First-principles data

HSE06 run on Ti4PtZn, (101)-oriented film, about 9 Å thick, with Nb for the outermost Ti finished: calculated band gap = 0.00 eV
vdW-DF2 run on LiF2H in R-3m, (10-10) surface, 4.3 Å film finished: ionization energy = 7.90 eV
r2SCAN run on Ba2Nb5O9 in P4/mmm, No. 123, Sb atom occupying a Nb lattice site (5-fold site), 1 in 10 finished: substitution energy = 5.22 eV
r2SCAN run on ScSH(11-20) slab in P-6m2, No. 187, 5.2 Å film finished: calculated smallest direct gap = 1.259 eV
r2SCAN+rVV10 run on NbVO5 in Pnma, No. 62, Sc atom occupying a Nb lattice site, 1 in 4 finished: net spin moment of the cell = 1.999 μB, largest spin moment on one atom = 0.480 μB
HSE06 run on BaAuAgGe2 in I-4m2, neutral Au interstitial, 25-atom cell finished: density of states within about 0.4 eV of the Fermi level = 0.297 states/eV per atom
r2SCAN run on Co2HfSi2 in I4/mmm, No. 139, La atom occupying a Hf lattice site, 1 in 5 finished: lattice constant a = 3.760 Å, lattice constant c = 9.596 Å, mean distance from the doped site to its 16 nearest neighbours = 3.008 Å, change in volume per atom = 3.809 %
HSE12 run on CaB12Sn in Fm-3m, No. 225, Al atom occupying a B lattice site, 1 in 48 (remark: doubtful: the cell isn't fully relaxed) finished: calculated widest gap near the Fermi level = 0.688 eV, calculated gap between filled and empty levels = 0.688 eV
HSE06 run on HfTiIr4Ga2 in Cmmm finished: longitudinal speed of sound in a polycrystal = 5.080 km/s, transverse speed of sound in a polycrystal = 2.749 km/s, elastic Debye temperature = 371.4 K
r2SCAN run on Mn3Al3Si2Ge in Fmm2, No. 42 finished: elastic Debye temperature = 719.1 K
PBEsol run on Cu3Au-type PdCu3, Zr atom occupying a Pd lattice site, 1 in 8 finished: substitution energy = 0.46 eV
PBEsol run on iron tetraboride (FeB4) in Pnnm, No. 58 finished: bulk modulus = 291 GPa; vs measured: bulk modulus = 252 GPa (orthorhombic Pnnm, 300 K, single crystal X-ray diffraction in diamond anvil cell)